Calculated properties

With LDA, we obtain for fcc Au an average volume per atom of 17 Å^3/atom. Experimentally, Au (Fm-3m) has a volume of 16.88 Å³/atom (293 K, diffraction).

With MACE-MPA-0 (machine-learned potential), we obtain for HfGeSi2N4O2 (P1) an average volume per atom of 14 Å^3/atom.